Hg4S2SeTe [No. 25], I(Se) defect, 1 in 4 by DFT (PBEsol) → computed gap between filled and empty levels 0.000 eV
tantalum(V) oxide [No. 65], Na(Ta) defect, 1 in 8 by HSE06 hybrid DFT → computed widest gap near the Fermi level 1.136 eV, largest spin moment on one atom 0.769 μB; vs measured: Ta2O5 (phase not stated): band gap = 4.0 eV (n-type)
Ba2Au [No. 227] by SevenNet-0 (machine-learned potential) → formation energy -0.62 eV/atom
beta-indium(II) selenide, W(In) defect, 1 in 16 by B1WC (remark: doubtful) → computed widest gap near the Fermi level 0.346 eV, computed gap between filled and empty levels 0.000 eV, net spin moment of the cell 0.499 μB, largest spin moment on one atom 0.395 μB; vs measured: undoped InSe (P63/mmc): band gap = 1.34 eV (12 K, photoluminescence)
MgZnIn4O8 [No. 160], O(i)[0] defect, 28-atom cell, from the pure elements by HSE06 hybrid DFT → formation energy 1.84 eV
Co3NiB4 [No. 8] by DFT (PBEsol) → density of states within about 0.4 eV of the Fermi level 0.441 states/eV per atom, energy of mixing from CoB and NiB in the Cmcm structure -4.305 meV/atom
Ta6AlGe [Pm-3], neutral Ge-on-Ta antisite, 32-atom cell, from the pure elements by r2SCAN meta-GGA → formation energy -0.11 eV
In5Al [No. 65], (010) face, 13.2 Å film by HSE06 hybrid DFT → work function 4.19 eV
Be2ZnSe3 [Cc], (010) surface, 5.6 Å film by r2SCAN meta-GGA → ionization energy 6.15 eV
W2SeTe3 [No. 10], 2D sheet, 4 layers by r2SCAN meta-GGA → ionization energy 4.59 eV
CoPtZn2 [No. 225] by DFT (PBEsol) (remark: without LO-TO splitting) → highest zone-center phonon frequency 228 cm-1
SrMg2Ir4Si4 [I-42m], neutral Mg vacancy, 33-atom cell by DFT (PBEsol) → mean outward shift of the defect site's first shell of neighbours -0.018 Å, largest shift of a host atom 0.167 Å
La2RhAs2 [No. 194], (11-20) face, 8.5 Å film by SOGGA → density of states within about 0.2 eV of the Fermi level 0.722 states/eV per atom
Hf4C3 [R-3m] by N12 → computed band gap 0.00 eV
Ge11Si [No. 5] by r2SCAN meta-GGA → lattice constant a 12.64 Å, lattice constant b 5.645 Å, lattice constant c 8.004 Å
Pt2Pd4In [No. 12], (001) face, 12.5 Å film by r²SCAN+SOC → density of states within about 0.2 eV of the Fermi level 0.889 states/eV per atom